1. Ag2HgGeSe2S2 (P1), no spin: r2SCAN E_form -0.27 eV per atom
2. orthorhombic MgRb₂H₄ (Pnma): r2SCAN E_form -0.30 eV per atom
3. orthorhombic K₆SeS₂ (Immm): r2SCAN E_form -1.27 eV per atom
4. rhombohedral PtBi₄Te₃ (R3̄m): r²SCAN+D4 E_form -0.25 eV per atom
5. monoclinic Ga₃BN₄ (Cm): r²SCAN+rVV10 E_form -0.63 eV per atom
6. triclinic AlGa₂ZnLi₃S₇ (P1): r²SCAN+rVV10 E_form -1.20 eV per atom
7. monoclinic Al₄Co₂YCa (P2₁/m): r2SCAN E_form -0.38 eV per atom
8. NaBa2ReO6 (Fm-3m): r2SCAN E_form -2.56 eV per atom
9. cubic Al₂₀Nb₂Ba (Fd3̄m): r2SCAN E_form -0.16 eV per atom
10. triclinic Sn₃GeH₄P₄O₁₂ (P1): r2SCAN E_form -1.60 eV per atom
11. rhombohedral calcium uranate: HSE06 E_form -3.38 eV per atom; vs expt.: formation enthalpy = -2002 kJ/mol
12. rhombohedral Ga₂Co₅La₂ (R3̄m): r2SCAN E_form -0.14 eV per atom
13. orthorhombic Co₄UTh₇Si₁₀ (Amm2): r2SCAN E_form -0.66 eV per atom
14. cubic Ga₂Cu₂SF₆ (Fd3̄m): r2SCAN E_form -2.02 eV per atom
15. Rb2VSe3 (Fmmm): r²SCAN+rVV10 E_form -1.16 eV per atom
16. Na2BiSbO6 (P21/c): r2SCAN E_form -1.49 eV per atom
17. trigonal GaMo₅ (P3̄m1): r2SCAN E_form 0.00 eV per atom
18. tetragonal CsB₃H (I4/mmm): r²SCAN+rVV10 E_form -0.30 eV per atom
19. rhombohedral Sn₂Th₃Sr₄As₈ (R3̄m): r²SCAN+rVV10 E_form -1.33 eV per atom
20. cubic Bi₃Y₄Sb (Pm3̄m): r²SCAN+rVV10 E_form -1.20 eV per atom
21. cubic Ni₇GdO₁₂ (Im3̄): r2SCAN E_form -1.39 eV per atom
22. Hf12O23 (P1): r2SCAN E_form -3.68 eV per atom
23. orthorhombic Al₂InP₃ (Cmc2₁): r2SCAN E_form -0.62 eV per atom
24. trigonal ScGeTe₃ (P3̄1m): r²SCAN+rVV10 E_form -0.77 eV per atom